Calculated properties

Task: estimate the DFT (PBEsol) result for ordered CuGa<sub>0.5</sub>Al<sub>1.5</sub> (space group P-4m2, No. 115).
Answer: volume 15.6 Å³ per atom

Q: What does DFT (PBEsol) give for barium tungsten arsenide (BaWAs<sub>3</sub>) (space group C2/m, No. 12) (at 3 GPa)?
A: The lowest optical phonon at the zone centre (negative if imaginary) is 56.86 cm⁻¹.

Q: What does DFT-LDA give for indium aluminum arsenide (InAl<sub>2</sub>As<sub>3</sub>) (space group Imm2, No. 44)?
A: The theoretical band gap is 0.88 eV.

Task: estimate the DFT (PBEsol) result for TiMo3S5Se3 (space group P3m1) (remark: doubtful: it includes the strain energy of another functional's geometry).
Answer: energy of formation -0.78 eV per atom

Q: What does PET-MAD-S 1.6+D3(BJ) (machine-learned potential) give for Bi<sub>3</sub>AsSe<sub>3</sub>Te<sub>3</sub> (space group R3m, No. 160)?
A: The energy of formation is -0.29 eV per atom.

Task: estimate the DFT (PBEsol) result for ordered Ba<sub>0.5</sub>Sr<sub>0.5</sub>AuP (space group P-3m1, No. 164).
Answer: shear modulus (Hill average) 38.64 GPa, Young's modulus (Hill average) 97.58 GPa, elastic constant C11 143.8 GPa, elastic constant C12 45.17 GPa, elastic constant C13 42.87 GPa and elastic constant C33 86.28 GPa

Q: What does PET-OMAD-S (machine-learned potential) give for ZrPdSi (space group Pnma) (remark: without LO-TO splitting)?
A: The top optical phonon is 357 cm⁻¹.

Task: estimate the PET-OMat-S (machine-learned potential) result for SrPdAu4 (space group Amm2).
Answer: volume 21.2 Å³ per atom

Q: What does DFT (PBEsol) give for ordered Ca<sub>3</sub>Mg<sub>0.5</sub>Cd<sub>1.5</sub>In<sub>0.5</sub>Ga<sub>0.5</sub> (space group I4mm, No. 107)?
A: The energy of formation is -0.35 eV per atom.

Q: What does HSEsol give for Sc6YInO12 (space group R-3)?
A: The elastic constant C13 is 146.6 GPa, the elastic constant C33 is 264.9 GPa, the elastic constant C44 is 81.02 GPa, the Poisson's ratio (Hill average) is 0.313, the longitudinal speed of sound in a polycrystal is 8.024 km/s and the transverse speed of sound in a polycrystal is 4.188 km/s.

Task: estimate the B1WC result for rock salt silver bromide.
Answer: theoretical band gap 1.75 eV
In experiments on it, the band gap is 2.8 eV.

Task: estimate the HSE06 hybrid DFT result for NaIrS2 (space group P-3m1).
Answer: theoretical smallest direct gap 2.385 eV

Q: What does DFT (PBEsol) give for β-MoGe2 (space group I4/mmm) (-2.4% uniaxial strain along [100])?
A: The density of states within about 0.2 eV of the Fermi level is 0.263 states/eV per atom, the mean Fermi velocity is 4.114 10⁵ m/s, the energy relative to the unstrained cell is 7.862 meV/atom and the uniaxial stress, positive in tension is -7.043 GPa.

Task: estimate the PET-OMat-S (machine-learned potential) result for the Sr-Pt-Cu-Zn compound SrPtCuZn (space group R3m, No. 160) (+1.6% uniaxial strain along [1-100]).
Answer: energy relative to the unstrained cell 1.507 meV/atom and uniaxial stress, positive in tension 1.346 GPa

Q: What does MACE-MPA-0 (machine-learned potential) give for the La-Zr-Zn compound LaZrZn<sub>6</sub> (space group P-6m2, No. 187)?
A: The bulk modulus is 68 GPa.

Q: What does DFT (PBEsol) give for CaNi2Si (space group Pmmn)?
A: The density of states within about 0.2 eV of the Fermi level is 0.449 states/eV per atom, the shear modulus (Hill average) is 35.44 GPa, the Young's modulus (Hill average) is 92.57 GPa, the Poisson's ratio (Hill average) is 0.306, the longitudinal speed of sound in a polycrystal is 5.216 km/s and the transverse speed of sound in a polycrystal is 2.757 km/s.

Task: estimate the SCAN result for barium gold indium oxide (Ba<sub>2</sub>AuInO<sub>4</sub>) (space group P4/mmm, No. 123).
Answer: median energy of the optical transitions 7.126 eV

Task: estimate the r2SCAN meta-GGA result for the Ir-Cu-Pt compound IrCuPt<sub>4</sub> (space group I422, No. 97).
Answer: volume 15.2 Å³ per atom

Task: estimate the DFT (PBEsol) result for cesium hexafluorobromate (space group R-3m, No. 166) (+0.75% biaxial strain in the (11-20) plane).
Answer: volume 19.5 Å³ per atom
Experiment gives unstrained CsBrF6 (R-3) a volume of 17.48 Å³/atom (diffraction).

Q: What does r2SCAN meta-GGA give for Zr4N (space group Pm-3m)?
A: The lattice constant a is 4.560 Å, the density is 6.638 g/cm³ and the mean distance to the nearest neighbour is 2.469 Å.

Q: What does WC give for thallium potassium mercury telluride (TlKHgTe) (space group F-43m, No. 216)?
A: The theoretical smallest direct gap is 1.209 eV.

Q: What does DFT (PBEsol) give for barium lithium silver phosphide (Ba<sub>2</sub>LiAgP<sub>2</sub>) (space group C2/m, No. 12)?
A: The bulk modulus is 50 GPa.

Q: What does r2SCAN meta-GGA give for cadmium beryllium sulfide (Cd<sub>6</sub>BeS<sub>7</sub>) (space group R3m, No. 160)?
A: The mean electron mass is 0.18 electron masses.

Q: What does PET-OMat-S (machine-learned potential) give for Ge7Sn9 (space group P3m1)?
A: The elastic constant C44 is 21.16 GPa, the Poisson's ratio (Hill average) is 0.244, the Vickers hardness (empirical estimate) is 3.886 GPa, the longitudinal speed of sound in a polycrystal is 3.789 km/s, the transverse speed of sound in a polycrystal is 2.204 km/s and the elastic Debye temperature is 232.0 K.